First-principles data

Compound	Symmetry	System	Method	Remark	Calculated electronic band gap [eV]	experiment
Y2Ni3SnGe4	P-4m2, #115	-	HSE06 hybrid DFT	-	0.00	-
NbW2MoS8	Pmm2, #25	-	HSE06+D3(BJ)	-	0.00	-
SrMg2Hg2	I4/mmm, #139	+2.4% biaxial strain parallel to (100), zero out-of-plane strain	GGA-PBEsol	-	0.00	-
C2H9N4O4P	Cc, #9	-	HSE06+D3	-	6.60	-
RuPd4NiSi3	Amm2, #38	-	HSE06 hybrid DFT	-	0.00	-
Bi2S2ICl	P3m1, #156	-	DD-RSH-CAM	-	1.73	-
AgInTeSe	P1, #1	P1 site ordering, fraction of unlike pairs = 58%	HSE06 hybrid DFT	-	0.90	-
alpha-AlH3	-	pressure: 20 GPa	WC	-	2.57	AlH3 (R-3c) at ambient pressure: optical gap 3.72 eV (powder, UV-vis diffuse reflectance absorption edge)
Pb2CuInO3S	P4/nmm, #129	-	HSE06 hybrid DFT	-	1.12	-
Zn5HgS6	P1, #1	-	GLLB-SC	-	1.96	-
RbAgC2	P42/mmc, #131	-	HSE06 hybrid DFT	-	3.80	-
AgZn2GaS4	C2	-	GGA-PBEsol	-	1.23	-
Kr	R-3m, #166	-	HSE06+D3	-	8.65	Kr (solid, Fm-3m): band gap 11.61 eV
Sr2ZrPdO6	Fm-3m, #225	-	HSE06 hybrid DFT	-	3.07	-
URh2Si2	Fmmm, #69	+1.5% isotropic strain within the (110) plane	HSE06 hybrid DFT	-	0.00	-
Zr2TiCo2Si3	Cmc21, #36	-	r²SCAN+SOC	-	0.00	-
U2CoPtGa	Pmc21, #26	-	DFT-LDA	-	0.00	-
HfZrNi4	F-43m, #216	-	HSE12s+SOC	-	0.00	-
ZnSnSb2	I-42d, #122	ε_[100] = +1.5%, uniaxial	HSE06 hybrid DFT	-	0.43	unstrained ZnSnSb2 (I-42d): band gap 0.4 eV
LiSrH3	Pm-3m, #221	with the lattice vectors of LiBaH3	HSE06@PBE	-	2.76	-
Ni3In2	P-3m1	-	DFT-LDA	-	0.00	-
Ni5AuAgIn5	Cm, #8	-	DFT-LDA	-	0.00	-
Ag6AsPO8	R3, #146	-3% isotropic strain within the (10-10) plane	GW (G0W0@PBE)	doubtful: the cells may differ in a second way, such as a distortion that only some of them made, so their differences needn't come from the stated change	1.24	-
C14H18Br2N2Pd	P-1, #2	pressure: 4 GPa	B1WC	-	3.68	-
VSCl	C2/m, #12	-	r²SCAN-L	-	0.00	-
calomel (HgCl)	-	-	r²SCAN+D3(BJ)	-	2.67	band gap 3.5 eV
NbRu2Zn	Fm-3m, #225	with the lattice vectors of WRu2Zn	HSE06 hybrid DFT	-	0.00	-
Ti2CoNi2Si4	P-3m1	-	MVS	-	0.00	-
LuScCu2O2Se2	P4mm, #99	pressure: 5 GPa	WC	-	1.32	-
Be2SnPbP4	I-4, #82	-	HSE06 hybrid DFT	-	0.85	-
Ca3Al3Si2TaO14	P321	-	evGW0@r²SCAN	-	7.74	-
L12 CrPd3	Pm-3m	-	HSE06 hybrid DFT	-	0.00	-